PBEsol predicts that InAlO3 (R3m) (on the lattice of GaAlO3) has an average nearest-neighbor distance of 1.856 Å and an average nearest-neighbor distance at the 6-coordinate In site of 2.091 Å.
LDA predicts that PbSe (Fm-3m) (on the lattice of PbS) (remark: without LO-TO splitting) has a highest-frequency Γ mode without LO–TO splitting of 107 cm^-1. Experiment gives unstrained PbSe (Fm-3m) a zone-centre TO phonon of 5.4 meV (far-infrared reflection).
rev-vdW-DF2 predicts that ordered Hg0.5Zn0.5S (P-3m1, #164) has a min. optical phonon freq. at Γ (imag. as negative) of 18.59 cm^-1.
MACE-MPA-0 (machine-learned potential) predicts that ZrSiO4 (Pmn21) has a cell volume per atom of 10.5 A^3/atom. Experiment gives ZrSiO4 (I41/amd) a volume of 10.95 Å³/atom (diffraction).
PBE predicts that O6Si2Sn (C222, #21) (under an applied pressure of 2.5 GPa) has a maximum distance from Sn to its first-shell neighbors of 1.937 Å and a relative volume change of -3.013 %.
EAM (force field) gives CoFe3Ni4Pd4 (Pmm2, #25) (+0.8% isotropic strain within the (001) plane) a strain energy of 0.617 meV/atom and a mean biaxial stress (tension positive) of 0.952 GPa.
PBE predicts that BC2Nb (R3m, #160) has an enthalpy of formation of 0.52 eV per atom.
HSE06 gives CrS2Se4Ti2 (P3m1, #156) a magnetic moment of 0.25 μB/atom.
SevenNet-0 (machine-learned potential) gives Bi4Mg4SrYb (C2/m, #12) an enthalpy of formation of -0.55 eV per atom.
PET-OMAD-S (machine-learned potential) predicts that ordered Ge1.5Si1.5N4 (Cc, #9) (-0.5% isotropic strain within the (100) plane) has a strain energy of 0.654 meV/atom and a mean biaxial stress (tension positive) of -1.881 GPa.
r2SCAN gives BCrO3 (R-3c, #167) a magnetic moment of 0.60 μB/atom.
PBEsol predicts that Al3CoNiRu (P4mm, #99) has an enthalpy of formation of -0.66 eV per atom.
GLLB-SC gives vacancy-ordered double perovskite Cl6Cs2Te (Fm-3m, #225) (+1% isotropic strain within the (001) plane) (remark: doubtful) a harmonic mean of the directional hole effective masses of 2.771 m_0.
LDA gives KLaSn2O6 (P4/mmm) (+1.5% biaxial strain in the (110) plane) an a of 4.016 Å, a c of 8.226 Å, a density of 6.404 g/cc, an average nearest-neighbor distance of 2.177 Å, a minimum distance from K to its nearest neighbors of 2.802 Å and a maximum distance from K to its first-shell neighbors of 3.082 Å.
r2SCAN gives KLaO6Ru2 (I-42m, #121) (+1.5% isotropic strain within the (001) plane) a magnetic moment of 0.40 μB/atom.
PBEsol predicts that ordered Hf1.5Zr0.5N (Amm2, #38) (-2.4% strain applied along the [001] axis) has a cell volume per atom of 15.0 A^3/atom.
PBE gives Ba3Sn2RuO9 (P-3m1) a magnetic moment of 0.13 μB/atom.
r2SCAN predicts that AuBiInPd (F-43m, #216) has a density of 12.13 g/cc, an average nearest-neighbor distance of 3.032 Å, an a of 7.002 Å and an average nearest-neighbor distance at the 8-coordinate Bi site of 3.032 Å.
r2SCAN gives ordered Mg0.375Zn0.625O (Pm, #6) a cell volume per atom of 11.8 A^3/atom.
PBE+U predicts that Cs2Fe2KO4 (Cc, #9) has an enthalpy of formation of -1.49 eV per atom.
PBEsol gives rutile-type O2Zr (+3.6% isotropic strain within the (001) plane) a (001) out-of-plane strain of -2.041 %.
LDA predicts that Al2As2InSb (Imm2, #44) (-1% strain applied along the [001] axis) has a calculated bandgap of 0.34 eV.
PW91 gives alpha-CsI3Sn (+1.6% strain applied along the [001] axis) a calculated bandgap of 0.46 eV.
r2SCAN gives CHf2N (Pm, #6) an enthalpy of formation of -1.65 eV per atom.